Mg2ZrTiO6 (R3), (11-20) biaxial strain, ε = +2.4%
functional: CHGNet 0.3.0 (machine-learned potential)
energy relative to the unstrained cell: 7.866 meV/atom
mean in-plane stress, positive in tension: 4.555 GPa

AgCu3In3 (I4mm)
functional: HSE
remark: doubtful: it relaxed to a cell whose proportions differ from the given one's by over 8%
density of states within about 0.2 eV of the Fermi level: 0.330 states/eV per atom

Lu2SSe2 (Immm), -1% uniaxial strain parallel to [001]
functional: mTASK
electron effective mass: 0.41 electron masses

CS2 (Cmce), at 4 gigapascals
functional: PET-OMAD-S+D3(BJ) (machine-learned potential)
remark: without LO-TO splitting
highest zone-center phonon: 1556 cm⁻¹
measured: CS2 (Cmce) at ambient pressure: highest zone-centre phonon = 1530 cm⁻¹ (ATR infrared)

Fe6InGe (P4/mmm)
functional: r²SCAN
density: 8.325 g/cm³
mean distance to the nearest neighbour: 2.589 Å
lattice constant a: 3.767 Å
lattice constant c: 7.347 Å
mean distance from the In site to its 12 nearest neighbours: 2.687 Å

SrRuTeO6 (P312)
functional: N12
formation energy: -1.53 eV per atom

CsCl-type SnTe, at 4 gigapascals
functional: WC
density of states within about 0.2 eV of the Fermi level: 0.653 states/eV per atom
mean Fermi velocity: 9.186 10⁵ m/s

Ca2GaO3Br (P4/nmm), at 9 GPa
functional: PET-OMat-S (machine-learned potential)
volume: 14.0 Å³ per atom

ZnGa3 (P4/mmm), +1.5% uniaxial strain parallel to [110]
functional: r²SCAN
mean transverse strain: -0.436 %

MgZr4Co5 (P4/mmm)
functional: GGA-PBEsol
spin polarisation near the Fermi level: -2.20 %
magnetocrystalline anisotropy (positive for an easy axis): -0.003 meV/atom
magnetocrystalline anisotropy per volume (positive for an easy axis): -0.035 MJ/m³
orbital moment of the most magnetic element: 0.024 μB

Sc5InTe4 (I4/m), at 0.5 gigapascals
functional: r²SCAN
density of states within about 0.2 eV of the Fermi level: 0.484 states/eV per atom

Rb2PbHfSe4 (P-1), ordered, space group P-1
functional: HSE
computed band gap: 2.27 eV

HfRh (P4/mmm)
functional: RPA@r²SCAN
remark: doubtful: it includes the strain energy of another functional's geometry
formation energy: -0.83 eV per atom
measured: HfRh (phase not stated): formation enthalpy = -191.6 kJ/mol (standard enthalpy, calorimetry at 1400 K, high-temperature mixing calorimetry)

Ga4Al3As7 (R3), at 4 GPa
functional: GGA-PBEsol
hole mass (harmonic mean over directions): 0.174 m_e

FeCoPd2 (Pmmm)
functional: GGA-PBEsol
volume: 12.9 Å³ per atom

C13H10N4Te5 (C2), +1.5% biaxial strain in the (010) plane, other dimensions held
functional: RS-DDH
computed smallest direct gap: 2.665 eV